crystal; symmetry; system; functional; remark; result; lab value
2H-silicon carbide; P6_3mc; -; HSE06+D3(BJ)-ATM; -; "calculated widest gap near the Fermi level 3.221 eV; calculated gap between filled and empty levels 3.221 eV"; band gap 3.2 eV (2H)
Ta2N; I41/amd; (110) surface, 4.6 Å film; DFT-PBEsol; -; density of states within about 0.2 eV of the Fermi level 0.817 states/eV per atom; -
SnSSe; Cm; nanosheet, 1 ML; DFT (LDA); -; hole mass (harmonic mean over directions) 0.407 m_e; -
In2ICl; -; nanosheet; rSCAN; -; ionization potential 5.07 eV; -
BaSr2Ti3O9; P-3m1; -; LAK; -; electron effective mass 0.65 m_e; -
C40 TaSi2; P6222; (0001) surface, 6.5 Å film; DFT (LDA); -; density of states within about 0.2 eV of the Fermi level 0.804 states/eV per atom; -
AlB2-type yttrium diboride; P6/mmm; substitutional C on the B site (C_{B}), 1/16 substitution; DFT-r2SCAN; -; "lattice constant a 3.269 Å; lattice constant c 3.871 Å; mean distance from the doped site to its 3 nearest neighbours 1.869 Å; change in volume per atom -1.661 %"; -
spinel cadmium thioaluminate; Fd-3m; -; DFT (LDA); -; calculated band gap 2.23 eV; CdAl2S4 (I-4): band gap 3.82 eV (single crystal, 295 K, transmittance and reflectance)
PdPt3S4; Fmmm; -; DFT-PBEsol; -; bulk modulus 140 GPa; -
BiInSb4Te9; Cm; -; PET-MAD-S 1.6+D3(BJ) (machine-learned potential); -; formation energy -0.22 eV/atom; -
Nb4AsP3; C2; -; PET-MAD-S 1.6 (machine-learned potential); -; bulk modulus 167 GPa; -
ZnSiN2 (zinc silicon nitride); P3m1; -; HSEsol; -; calculated smallest direct gap 2.059 eV; -
laffittite (AgHgAsS3); -; -; optB88-vdW; -; electron effective mass 0.58 m_e; -
H2CdO2; P-3m1; nanosheet, 2L; r2SCAN+D3(BJ); -; "height between the outermost atoms 8.749 Å; mean spacing of the layers 4.597 Å"; -
L12 Fe3Pt; -; -; DFT (LDA); -; "density of states within about 0.2 eV of the Fermi level 1.423 states/eV per atom; spin polarisation near the Fermi level -14.05 %; largest spin moment on one atom 2.447 μB"; ordered moment 2.7 μB (Cu3Au type, for Fe, 4.2 K, atomically ordered)
Ga2PSb; R-3m; -; DFT-PBE; -; volume 20.7 Å³/atom; -
cubic perovskite SrNbO3; Pm-3m; -; DFT-PBEsol; -; "Poisson's ratio (Hill average) 0.302; longitudinal speed of sound in a polycrystal 7.225 km/s; transverse speed of sound in a polycrystal 3.848 km/s; elastic Debye temperature 544.7 K"; -
BaPb3; Pm-3m; -; LAK; -; density of states within about 0.4 eV of the Fermi level 0.431 states/eV per atom; -
ZnAl2; P-3m1; substitutional Ni on the Zn site (Ni_{Zn}), in-plane biaxial strain of -3%, (0001) orientation (pseudocubic {111}), 1-in-9 substitution; LAK; doubtful: it includes the strain energy of another functional's geometry; substitution energy -0.79 eV; -
HfTi2Si3O12; P1; -; DFT-PBEsol; -; volume 16.3 Å³/atom; -
MgO; Fm-3m; (001) surface, 12.8 Å film; PBE+D4; doubtful: it includes the strain energy of another functional's geometry; surface energy 1.14 J/m2; surface energy 1.15 J/m² ((001) face, extrapolated to 0 K)
GaAlSb2; P3m1; substitutional Zn on the Al site (Zn_{Al}), dopant: Zn, 25%; DFT-PBE; -; "lattice constant a 4.379 Å; lattice constant c 7.213 Å; mean distance from the doped site to its 4 nearest neighbours 2.646 Å; change in volume per atom -0.838 %"; -
PtPdSi2; Pmn2_1; -; DFT-PBEsol; -; formation energy -0.69 eV/atom; -
zinc-blende SiGe; F-43m; (110) surface, 4.0 Å film, hydrogen-capped; HSE06@PBE; -; calculated smallest direct gap 2.846 eV; -
HfZrGeSiO8; I-4; neutral Hf vacancy (V_{Hf}), supercell of 48 atoms; DFT-PBEsol; -; "calculated widest gap near the Fermi level 4.034 eV; calculated gap between filled and empty levels 0.023 eV"; -
TaNbC2; P-6m2; (11-20) facet, 11.0 Å thick; DFT-PBEsol; -; density of states within about 0.2 eV of the Fermi level 0.320 states/eV per atom; -
Bi2Te3 (bismuth telluride); -; nanosheet; DFT-PBEsol; -; electron affinity 4.46 eV; -
GaAlNAs; P3m1; -; r2SCAN+D3(BJ); -; density of states within about 0.4 eV of the Fermi level 0.076 states/eV per atom; -
LaYO3 (lanthanum yttrium oxide); P3m1; -; HSE06@PBE; -; calculated band gap 5.94 eV; -
Ti2HfCN2; I4/mmm; -; PET-MAD-S 1.6 (machine-learned potential); -; "shear modulus (Hill average) 161.3 GPa; Young's modulus (Hill average) 400.4 GPa; elastic constant C11 452.1 GPa; elastic constant C12 201.2 GPa; elastic constant C13 107.8 GPa; elastic constant C33 585.2 GPa"; -
TiVFe2; P4/mmm; (110) surface, 8.1 Å film; DFT-PBE; doubtful; density of states within about 0.2 eV of the Fermi level 0.697 states/eV per atom; -
HfSn2Se6; C2/m; nanosheet, 2L; PBE+D3(BJ); -; ionization potential 5.80 eV; -